{"compound": "ordered W0.5Mo0.5SSe", "space_group": "#187", "system": "under biaxial strain of -0.5% in the (0001) plane", "method": "GW (G₀W₀@PBE)", "calculated Eg [eV]": 1.24, "experiment": "W0.5Mo0.5SSe (alloy, P63/mmc): optical gap 1.74 eV (nanostructure, UV-Vis absorbance)"}
{"compound": "YTiZr2", "space_group": "P3m1", "system": "-1% biaxial strain in the (0001) plane", "method": "DFT (PBE)", "near-Fermi-level density of states (DOS, window half-width ≈ 0.4 eV) [states/eV per atom]": 1.303, "energy difference ΔE with respect to the unstrained lattice [meV per atom]": 1.885, "half-trace of the in-plane stress tensor (compression negative) [GPa]": -1.330}
{"compound": "Li2Mn3TeO8", "space_group": "P63mc", "method": "PBE+U", "V/N [Å3/atom]": 11.2}
{"compound": "ScTaO4 (scandium tantalum oxide)", "space_group": "#36", "system": "under biaxial strain of +3% in the (001) plane", "method": "DFT (PBEsol)", "longest Sc–neighbour distance in the first coordination sphere [angstrom]": 2.615, "strain along the (001) plane normal [%]": -1.545}
{"compound": "NaCoTi3O8 (sodium cobalt titanium oxide)", "space_group": "#8", "method": "PBE+U", "cell parameter a [angstrom]": 12.41, "b [angstrom]": 3.842, "unit cell dimension c [angstrom]": 6.504, "β (conventional cell) [°]": 107.7}
{"compound": "rock-salt SnTe", "space_group": "Fm-3m", "system": "at 2 GPa", "method": "DFT (r2SCAN)", "V/N [Å3/atom]": 30.8, "experiment": "SnTe (Fm-3m) at ambient pressure: volume 31.45 Å³/atom (diffraction)"}
{"compound": "MoS2", "system": "sheet, +1% biaxial strain in its plane", "method": "hybrid DFT (HSE06)", "electron affinity χ [eV]": 4.25}
{"compound": "WC (tungsten carbide)", "space_group": "#63", "method": "DFT (PBEsol)", "near-Fermi-level density of states (DOS, window half-width ≈ 0.2 eV) [states/eV per atom]": 0.423, "mean Fermi speed [10⁵ m/s]": 7.132}
{"compound": "Pb2ZnTe3", "space_group": "I4/mmm", "system": "at 0.5 GPa", "method": "DFT (r2SCAN)", "cell parameter a [angstrom]": 4.518, "unit cell dimension c [angstrom]": 18.40, "mass density [g/cm³]": 7.628, "average nearest-neighbor distance [angstrom]": 2.883, "shortest Te–neighbor distance in the first coordination shell [angstrom]": 2.723, "longest Te–neighbour distance in the first coordination sphere [angstrom]": 3.195}
{"compound": "LiNbO3-type TiZnO3", "method": "DFT (PBE)", "remark": "doubtful: it includes the strain energy of another functional's geometry", "relative energy vs. the C2/m polymorph [meV per atom]": -46.93}
{"compound": "MgNi4S6 (magnesium nickel sulfide)", "space_group": "#148", "system": "-1% [0001] uniaxial strain", "method": "PET-OMAD-S (machine-learned potential)", "V/N [Å3/atom]": 14.2}
{"compound": "Ga4NPAs2", "space_group": "#82", "system": "under biaxial strain of +2% in the (001) plane", "method": "DFT (PBEsol)", "strain along the (001) plane normal [%]": -2.056}
{"compound": "cinnabar-type CdTe", "space_group": "P3121", "method": "MACE-MPA-0 (machine-learned potential)", "incompressibility [GPa]": 42, "experiment": "CdTe (zincblende, F-43m): bulk modulus 42.4 GPa"}
{"compound": "TaMo2CN2", "space_group": "Amm2", "method": "DFT (PBE)", "near-Fermi-level density of states (DOS, window half-width ≈ 0.2 eV) [states/eV per atom]": 0.373}
{"compound": "ordered Ga0.5In0.5As0.5Sb0.5", "space_group": "#12", "method": "DFT (PBEsol)", "heat of formation [eV atom⁻¹]": 0.01}
{"compound": "CuPF4", "space_group": "R-3m", "method": "DFT (r2SCAN)", "V/N [Å3/atom]": 12.0}
{"compound": "Y-Ga compound YGa2", "space_group": "#191", "method": "DFT (PBEsol)", "V/N [Å3/atom]": 20.2, "experiment": "volume 21.05 Å³/atom (diffraction)"}
{"compound": "Fe-Co-Pd-Ni compound Fe2Co2PdNi3", "space_group": "#25", "system": "+3% (001) biaxial strain, out-of-plane dimension fixed", "method": "DFT (PBEsol)", "remark": "doubtful", "energy difference ΔE with respect to the unstrained lattice [meV per atom]": 27.07}
{"compound": "ordered Ba0.5Sr0.5ZrO3", "space_group": "#225", "method": "DFT (r2SCAN)", "mass density [g/cm³]": 5.734, "average nearest-neighbor distance [angstrom]": 2.262, "cell parameter a [angstrom]": 8.354, "average distance from the Sr site to its 12 nearest neighbors [angstrom]": 2.954}
{"compound": "Mg2GeSe6S", "system": "nanosheet", "method": "HSE06@PBE", "ionisation energy [eV]": 6.57}
{"compound": "ordered In0.25Ga0.25Al0.5N", "space_group": "#156", "system": "+1% [1-100] uniaxial strain", "method": "GW (G₀W₀@PBEsol)", "calculated Eg [eV]": 2.30}
{"compound": "CoNi3Si4 (cobalt nickel silicide)", "space_group": "#146", "method": "DFT (PBE)", "V/N [Å3/atom]": 11.3}
{"compound": "SrNiIn4", "space_group": "Cmcm", "method": "DFT (PBE)", "maximum site-projected spin moment [μB]": 0.000}
{"compound": "Pr2NiTiO6 (praseodymium nickel titanium oxide)", "space_group": "#225", "method": "DFT (PBEsol)", "remark": "doubtful", "spin polarisation near the Fermi level [%]": 82.61}
{"compound": "SnCdTiTe4 (tin cadmium titanium telluride)", "space_group": "#160", "method": "vdW-DF-C09", "net spin moment [μB per atom]": 0.05}
{"compound": "Co-Ag-Cu compound CoAgCu", "space_group": "#156", "method": "EAM (force field)", "incompressibility [GPa]": 134}
{"compound": "Mn2ZnCuIn8", "space_group": "P422", "method": "MACE-MPA-0 (machine-learned potential)", "remark": "without LO-TO splitting", "highest optical phonon frequency at Γ [1/cm]": 177}
{"compound": "B20 RuSi", "method": "DFT (PBE)", "V/N [Å3/atom]": 13.3}
{"compound": "TaHfSrBaO6", "space_group": "#216", "method": "DFT (PBE)", "mass density [g/cm³]": 8.026, "average nearest-neighbor distance [angstrom]": 2.218, "cell parameter a [angstrom]": 8.257, "average distance from the Ta site to its 6 nearest neighbors [angstrom]": 2.035}
{"compound": "In2O3", "space_group": "C2/c", "method": "PBE0@PBE", "calculated Eg [eV]": 3.27, "experiment": "In2O3 (cubic bixbyite, Ia-3): optical gap 3.75 eV"}
{"compound": "Cs4TiGeCl12", "space_group": "R-3m", "system": "at 2 GPa", "method": "SevenNet-0 (machine-learned potential)", "V/N [Å3/atom]": 28.4}
{"compound": "GaAlPSb", "space_group": "Pmm2", "method": "PET-OMat-S (machine-learned potential)", "lowest q = 0 optical phonon frequency ν_opt (minus sign if imaginary) [1/cm]": 75.34}